First-principles data

In experiments on P3N5 (Imm2), a = 2.613, b = 12.872, c = 4.4 Å (diffraction, on the paper's own axes) and the density is 3.65 g/cm³ (γ). According to DFT (PBEsol), γ-P3N5 (#44) has a unit cell dimension a of 2.618 Å, a cell parameter along the b axis of 12.91 Å, a unit cell dimension c of 4.410 Å, a ρ of 3.630 g/cm3, a nearest-neighbor distance averaged over all atoms of 1.667 Å and a d_min(N–first shell) of 1.581 Å. In experiments on Rb2WO4 (C2/m), a = 12.834, b = 6.283, c = 7.851 Å (290 K, neutron powder diffraction, on the paper's own axes). At the DFT (PBEsol) level, Rb2WO4 (#12) shows a unit cell dimension a of 12.77 Å, a cell parameter along the b axis of 6.249 Å, a unit cell dimension c of 7.822 Å, a ρ of 4.954 g/cm3, a nearest-neighbor distance averaged over all atoms of 2.077 Å and an angle β between the conventional lattice vectors a and c of 115.9 degrees. At the DFT (PBEsol) level, Mg14SnSb (Amm2) shows a unit cell dimension a of 10.08 Å, a cell parameter along the b axis of 6.800 Å, a unit cell dimension c of 10.62 Å, a ρ of 2.648 g/cm3, a nearest-neighbor distance averaged over all atoms of 3.113 Å and a d_min(Sn–first shell) of 3.126 Å. At the DFT (PBEsol) level, NaLi2CuO2 (#107) (-1.5% biaxial strain in the (001) plane) shows a unit cell dimension a of 3.562 Å, a unit cell dimension c of 10.74 Å, a ρ of 3.228 g/cm3, a nearest-neighbor distance averaged over all atoms of 1.930 Å, a d_min(Cu–first shell) of 1.786 Å and a longest center-to-vertex distance in the Cu coordination polyhedron of 1.822 Å. According to DFT (PBE), AlGaF6 (R-3) has a unit cell dimension a of 5.067 Å, a unit cell dimension c of 12.95 Å, a ρ of 3.645 g/cm3, a nearest-neighbor distance averaged over all atoms of 1.839 Å, a d_min(Al–first shell) of 1.828 Å and a longest center-to-vertex distance in the Al coordination polyhedron of 1.828 Å. According to PBE+U, V5BO9 (#36) has a unit cell dimension a of 6.156 Å, a cell parameter along the b axis of 16.02 Å and a unit cell dimension c of 8.361 Å. According to r2SCAN meta-GGA, Ti2ZrMoC4 (C2/m) (+0.75% biaxial strain in the (001) plane) has a unit cell dimension a of 10.45 Å, a cell parameter along the b axis of 3.159 Å, a unit cell dimension c of 5.412 Å, a ρ of 6.249 g/cm3, a nearest-neighbor distance averaged over all atoms of 2.182 Å and a d_min(C–first shell) of 2.147 Å. In experiments on Co (hexagonal, P63/mmc), the density is 8.8 g/cm³ (293 K). At the DFT (PBEsol) level, Co (#227) shows a unit cell dimension a of 6.403 Å, a ρ of 8.945 g/cm3 and a nearest-neighbor distance averaged over all atoms of 2.394 Å. According to DFT (PBEsol), Sc2Sn2O7 (#227) has a unit cell dimension a of 10.08 Å, a ρ of 5.693 g/cm3, a nearest-neighbor distance averaged over all atoms of 2.075 Å, a d_min(O–first shell) of 2.034 Å and a longest center-to-vertex distance in the O coordination polyhedron of 2.183 Å. At the DFT-LDA level, Pt7NiGe2Si6 (Pm) (-0.8% uniaxial strain along [100]) shows a unit cell dimension a of 8.036 Å, a cell parameter along the b axis of 3.601 Å, a unit cell dimension c of 8.121 Å, a ρ of 12.31 g/cm3, a nearest-neighbor distance averaged over all atoms of 2.383 Å and a d_min(Ni–first shell) of 2.344 Å. According to DFT (PBE), TaAg (Cmmm) has a unit cell dimension a of 3.195 Å, a cell parameter along the b axis of 4.501 Å, a unit cell dimension c of 4.967 Å, a ρ of 13.43 g/cm3 and a nearest-neighbor distance averaged over all atoms of 2.760 Å. According to PBE+D3(BJ), GaVGe2 (#160) (at 3 GPa) has a unit cell dimension a of 2.787 Å, a unit cell dimension c of 28.14 Å, a ρ of 6.999 g/cm3, a nearest-neighbor distance averaged over all atoms of 2.682 Å, a d_min(Ge–first shell) of 2.652 Å and a longest center-to-vertex distance in the Ge coordination polyhedron of 3.157 Å. At the DFT (PBEsol) level, BaHfO2Cl2 (#99) shows a unit cell dimension a of 3.754 Å, a unit cell dimension c of 7.972 Å, a ρ of 6.190 g/cm3 and a nearest-neighbor distance averaged over all atoms of 2.477 Å. At the DFT (PBEsol) level, CuAsF4 (#65) (at 3 GPa) shows a unit cell dimension a of 6.647 Å, a cell parameter along the b axis of 6.910 Å, a unit cell dimension c of 3.339 Å, a ρ of 4.645 g/cm3, a nearest-neighbor distance averaged over all atoms of 2.053 Å and a d_min(As–first shell) of 1.999 Å. At the DFT (PBEsol) level, In3Al4P3As4 (#160) (-0.8% biaxial strain in the (0001) plane) shows a unit cell dimension a of 4.041 Å, a unit cell dimension c of 70.35 Å, a ρ of 4.230 g/cm3, a nearest-neighbor distance averaged over all atoms of 2.473 Å, a d_min(In–first shell) of 2.508 Å and a longest center-to-vertex distance in the In coordination polyhedron of 2.557 Å. Measurements on Al2Cu (θ, tetragonal, I4/mcm) at ambient pressure find a density of 4.34 g/cm³. According to DFT (PBEsol), Al2Cu (#139) (at 9 GPa) has a unit cell dimension a of 2.698 Å, a unit cell dimension c of 10.94 Å, a ρ of 4.901 g/cm3, a nearest-neighbor distance averaged over all atoms of 2.555 Å and a shortest distance between copper and a neighbouring atom of 2.555 Å. At the DFT (PBE) level, ScCo8Ni3Ga4 (#166) shows a unit cell dimension a of 4.063 Å and a unit cell dimension c of 40.03 Å. According to DFT (PBE), InGaAs2 (#166) (-1.6% biaxial strain in the (0001) plane) has a unit cell dimension a of 3.882 Å, a unit cell dimension c of 19.71 Å, a ρ of 6.476 g/cm3, a nearest-neighbor distance averaged over all atoms of 2.736 Å, a d_min(As–first shell) of 2.690 Å and a longest center-to-vertex distance in the As coordination polyhedron of 2.873 Å. At the DFT (PBEsol) level, PdNiIn3 (#156) (-0.75% uniaxial strain along [0001]) shows a unit cell dimension a of 4.449 Å, a unit cell dimension c of 5.385 Å, a ρ of 9.168 g/cm3, a nearest-neighbor distance averaged over all atoms of 2.670 Å, a d_min(In–first shell) of 2.648 Å and a longest center-to-vertex distance in the In coordination polyhedron of 3.294 Å. At the PBE+D3(BJ) level, SnSeS (P1) shows a unit cell dimension a of 6.499 Å, a cell parameter along the b axis of 6.500 Å, a unit cell dimension c of 7.002 Å, a ρ of 5.279 g/cm3, a nearest-neighbor distance averaged over all atoms of 2.626 Å and a d_min(Se–first shell) of 2.699 Å. According to DFT (PBEsol), Mg3Zn2S5 (#71) (-2% uniaxial strain along [010]) has a unit cell dimension a of 3.638 Å, a cell parameter along the b axis of 5.020 Å, a unit cell dimension c of 18.16 Å, a ρ of 3.644 g/cm3, a nearest-neighbor distance averaged over all atoms of 2.510 Å and a d_min(Mg–first shell) of 2.510 Å. At the r2SCAN meta-GGA level, Pb3HfTi2O9 (#65) (at 2 GPa) shows a unit cell dimension a of 5.635 Å, a cell parameter along the b axis of 16.89 Å, a unit cell dimension c of 4.006 Å, a ρ of 9.054 g/cm3, a nearest-neighbor distance averaged over all atoms of 2.094 Å and a d_min(O–first shell) of 1.911 Å. At the DFT (PBEsol) level, a sheet of ZnGeCl6 shows a unit cell dimension a of 6.058 Å, a nearest-neighbor distance averaged over all atoms of 2.325 Å and a vertical distance between the top and bottom atoms of 2.694 Å. According to DFT (PBE), Sr2HfTiO6 (#38) has a unit cell dimension a of 8.001 Å, a cell parameter along the b axis of 5.765 Å, a unit cell dimension c of 5.819 Å, a ρ of 6.156 g/cm3 and a nearest-neighbor distance averaged over all atoms of 2.087 Å. According to r2SCAN meta-GGA, Mo2RuCuAl8 (#25) (-2% biaxial strain in the (001) plane) has a unit cell dimension a of 2.726 Å, a cell parameter along the b axis of 4.288 Å, a unit cell dimension c of 17.59 Å, a ρ of 4.623 g/cm3, a nearest-neighbor distance averaged over all atoms of 2.540 Å and a d_min(Ru–first shell) of 2.491 Å. When Ba2InSbO6 (tetragonal) is measured, the density is 7.33 g/cm³. At the DFT (PBEsol) level, Ba2InSbO6 (#123) shows a unit cell dimension a of 4.134 Å, a unit cell dimension c of 8.386 Å, a ρ of 7.036 g/cm3 and a nearest-neighbor distance averaged over all atoms of 2.182 Å. When NbN (hexagonal) is measured, the density is 8.4 g/cm³. According to DFT (PBEsol), NbN (#186) has a unit cell dimension a of 3.150 Å, a unit cell dimension c of 5.955 Å, a ρ of 6.938 g/cm3, a nearest-neighbor distance averaged over all atoms of 1.965 Å, a d_min(N–first shell) of 1.965 Å and a longest center-to-vertex distance in the N coordination polyhedron of 2.082 Å. As measured, LiAg3Ir2O6 (C2/m) has a = 5.287, b = 9.151, c = 6.503 Å (295 K, powder XRD, on the paper's own axes). At the DFT (PBE) level, LiAg3Ir2O6 (#12) (-3% uniaxial strain along [010]) shows a unit cell dimension a of 5.409 Å, a cell parameter along the b axis of 8.975 Å, a unit cell dimension c of 6.643 Å, a ρ of 8.693 g/cm3, a nearest-neighbor distance averaged over all atoms of 2.055 Å and a d_min(Ag–first shell) of 2.122 Å. At the DFT (PBEsol) level, PtAuNiAl (#47) (at 9 GPa) shows a unit cell dimension a of 3.655 Å, a cell parameter along the b axis of 3.735 Å, a unit cell dimension c of 3.901 Å, a ρ of 14.90 g/cm3, a nearest-neighbor distance averaged over all atoms of 2.613 Å and a mean distance d_avg of the 12 nearest atoms from the Ni site of 2.662 Å. At the DFT (PBEsol) level, Ga2Al3As3Sb2 (R3m) shows a unit cell dimension a of 4.149 Å, a unit cell dimension c of 50.76 Å, a ρ of 4.534 g/cm3 and a nearest-neighbor distance averaged over all atoms of 2.507 Å. At the DFT (PBE) level, MnCu7Sb4 (#38) (-1% uniaxial strain along [001]) shows a unit cell dimension a of 4.049 Å, a cell parameter along the b axis of 8.083 Å, a unit cell dimension c of 12.30 Å, a ρ of 8.144 g/cm3, a nearest-neighbor distance averaged over all atoms of 2.619 Å and a d_min(Mn–first shell) of 2.600 Å. According to PBE+U, Li2EuGaF7 (#74) has a unit cell dimension a of 7.550 Å, a cell parameter along the b axis of 10.68 Å and a unit cell dimension c of 6.941 Å.